- WSnO5 (No. 52): r²SCAN+rVV10 magnetization M 0.00 Bohr magnetons per atom
- MnZn3PrN4 (No. 156): r²SCAN (remark: 4f moments left out; the magnetic order is undecided) magnetization M 0.44 Bohr magnetons per atom
- FeCsO2 (No. 198): HSE magnetization M 0.00 Bohr magnetons per atom
- CoNiSe4 (No. 62): r²SCAN (remark: the magnetic order is undecided) magnetization M 0.00 Bohr magnetons per atom
- Cs4SiBr3 (No. 111): r²SCAN magnetization M 0.00 Bohr magnetons per atom
- ZrBa3O5 (No. 13): r²SCAN magnetization M 0.00 Bohr magnetons per atom
- SnCoSi2 (No. 127): r²SCAN (remark: the magnetic order is undecided) magnetization M 0.00 Bohr magnetons per atom
- IrCoTi4 (No. 12): r²SCAN magnetization M 0.13 Bohr magnetons per atom
- WTiO5 (No. 129): r²SCAN+rVV10 magnetization M 0.00 Bohr magnetons per atom
- Ga2CoMn (No. 123): r²SCAN magnetization M 0.00 Bohr magnetons per atom; vs measured: Ga2CoMn (Fm-3m): saturation moment per atom = 0.335 μB (5 K, magnetometry)
- ε-Al8Fe5: r²SCAN magnetization M 0.00 Bohr magnetons per atom
- PdNiO3 (No. 12): r²SCAN+U magnetization M 0.00 Bohr magnetons per atom
- WRu2O7 (No. 65): r²SCAN+rVV10 magnetization M 0.00 Bohr magnetons per atom
- Cu3As2 (No. 166): r²SCAN+rVV10 magnetization M 0.00 Bohr magnetons per atom
- FeGeTe3 (No. 36): r²SCAN+rVV10 magnetization M 0.00 Bohr magnetons per atom
- IrBiYSe5 (No. 164): r²SCAN+rVV10 magnetization M 0.00 Bohr magnetons per atom
- Mo4Fe4GeSi3 (Pm): r²SCAN magnetization M 0.00 Bohr magnetons per atom
- TiK3Te3 (No. 64): r²SCAN+rVV10 magnetization M 0.00 Bohr magnetons per atom
- Ca3ZrO5 (Pnnm): r²SCAN magnetization M 0.00 Bohr magnetons per atom
- W6Ge (No. 47): r²SCAN magnetization M 0.00 Bohr magnetons per atom
- LaAuS (P63/mmc): r²SCAN+rVV10 magnetization M 0.00 Bohr magnetons per atom
- A15 trimolybdenum silicide: r²SCAN magnetization M 0.00 Bohr magnetons per atom
- KNaBa2CrRu2TaO12 (Cmme): r²SCAN (remark: the magnetic order is undecided) magnetization M 0.15 Bohr magnetons per atom
- Li2IrTeSe5 (P212121): r²SCAN magnetization M 0.00 Bohr magnetons per atom